First-principles data

| Compound | Symmetry | System | Functional | Remark | Result | expt. |
|---|---|---|---|---|---|---|
| Zr3CN2 | #71 | - | MACE-MPA-0 (machine-learned potential) | - | volume 12 Å³ per atom | - |
| SrV2Hg2 | #12 | - | GGA-PBE | - | formation energy 0.3 eV per atom | - |
| Au3CuSn4 | #164 | +0.8% uniaxial strain along [1-100] | GGA-PBEsol | - | calculated band gap 0.0 eV | - |
| TiRuO3 | #161 | at 5 GPa | PW91 | - | mean electron effective mass 1.28 electron masses | - |
| cubic cesium tin triiodide | - | - | PET-OMat-S (machine-learned potential) | - | volume 50 Å³ per atom | CsSnI3 (Pnma): volume = 43.59 Å³/atom (300 K, diffraction) |
| Hf2PtSe4Te2 | #156 | - | rev-vdW-DF2 | - | density of states within about 0.2 eV of the Fermi level 0.191 states/eV per atom | - |
| Ni3Sn2Sb2 | #8 | - | GGA-PBE | - | calculated band gap 0.0 eV | - |
| tin(II) sulfide (SnS) | - | isolated sheet, on the lattice of SnSe | DFT-LDA | - | lowest optical phonon at the zone centre (negative if imaginary) 50.57 cm⁻¹ | - |
| CoAg | P63/mmc | - | DFT-LDA | - | net magnetic moment 0.8 μB per atom | - |
| Na2LiFeF6 | #164 | - | r2SCAN meta-GGA | - | largest spin moment on one atom 4.248 μB | - |
| SbTaC2 | #156 | - | DFT-LDA | doubtful: it includes the strain energy of another functional's geometry | formation energy 0.7 eV per atom | - |
| In3Ga2AlSb6 | #21 | - | HSE06+D3(BJ)-ATM | - | calculated band gap 0.7 eV | - |
| KMn3TaO9 | #31 | - | PBE+U | - | formation energy -2.2 eV per atom | - |
| W2MoSi6 | C222 | +0.8% uniaxial strain along [100] | GGA-PBE | - | calculated band gap 0.0 eV | - |
| aluminum nitride (AlN) | #187 | - | GW (G0W0@PBEsol) | - | calculated smallest direct gap 3.076 eV | AlN (F-43m): smallest direct gap = 5.93 eV (film, spectroscopic ellipsometry) |
| GaAlO3 | #74 | at 9 GPa | GGA-PBE | - | calculated smallest direct gap 2.142 eV | GaAlO3 (alloy, R-3c): band gap = 6.45 eV (film, XPS energy-loss onset) |